First-principles data

| Crystal | Symmetry | System | Functional | Remark | Result | observed |
|---|---|---|---|---|---|---|
| Ta6TiV3Ag2 | I4mm | - | PBEsol+DMFT | - | largest persistent d-electron local moment in the paramagnet 0.370 μB; largest instantaneous d-electron local moment 1.863 μB; m*/m_band 1.137 | - |
| Mn3Sn | Pm-3m | - | PBEsol | not the ground state | bulk modulus 123 GPa | Mn3Sn (hexagonal kagome, antiferromagnetic, P63/mmc): bulk modulus 64.5 GPa (single crystal, 300 K, resonant ultrasound spectroscopy) |
| Ba₂IrPtO₆ | Fm3̄m | - | LDA | - | D(E) averaged from about 0.2 eV below to about 0.2 eV above EF 1.137 states/eV per atom | - |
| Sr₂ScNbO₆ | I4/m | - | vdW-DF2 | - | E_f -3.58 eV/atom | - |
| Nb₃Mn₅Co₃Zn | P3m1 | - | AM05 | doubtful: it includes the strain energy of another functional's geometry | E_f -0.21 eV/atom | - |
| Nb₂V₂PdIn | Cmm2 | -2.4% uniaxial deformation along [010] | r2SCAN-L | - | calculated bandgap energy 0.00 eV | - |
| YHfFe₂CGe₂ | Cm | P = 5 GPa | PET-OMat-S (machine-learned potential) | - | volume 14.6 Å^3/atom | - |
| Hf2TiIrO8 | C2/m | -4.5% biaxial strain in the (001) plane | r2SCAN | - | maximum distance from Ir to its first-shell neighbors 2.027 Å; ε⊥ (normal to the (001) plane) 5.760 % | - |
| In₆AsSb₅ | Pmm2 | lattice fixed to that of Ga₆AsSb₅ | r2SCAN | - | average nearest-neighbor distance 2.596 Å; mean distance between the indium site and the 4 closest atoms 2.625 Å | - |
| YVNO | P4/mmm | - | PBEsol | - | volume 11.9 Å^3/atom | - |
| NbIrGa5 | P4/mmm | - | r2SCAN | - | D(E) averaged from about 0.2 eV below to about 0.2 eV above EF 0.449 states/eV per atom | - |
| Co₇Ir | P4/mmm | - | HSE06 | - | D(E) averaged from about 0.2 eV below to about 0.2 eV above EF 0.371 states/eV per atom; spin polarization P close to the Fermi level -41.39 %; largest atomic spin magnetic moment 2.152 μB | - |
| Ag₂CdGeTe₃S | Cm | ordered Cm structure with 50% unlike-atom pairs | HSE06 | - | configurational energy relative to the ordered P1 structure containing 67% unlike pairs 5.862 meV atom⁻¹ | - |
| RuPt₆Ni | P4/mmm | lattice fixed to that of RuIr₆Ni | HSE12s | doubtful | largest atomic spin magnetic moment 2.600 μB | - |
| YSeCl | Pmmn | lattice fixed to that of YSCl | HSE06+D3 | - | conduction-band effective mass 0.61 mₑ | - |
| MgMo₅Se₈ | F4̄3m | - | PET-OMat-S (machine-learned potential) | - | volume 21.8 Å^3/atom | - |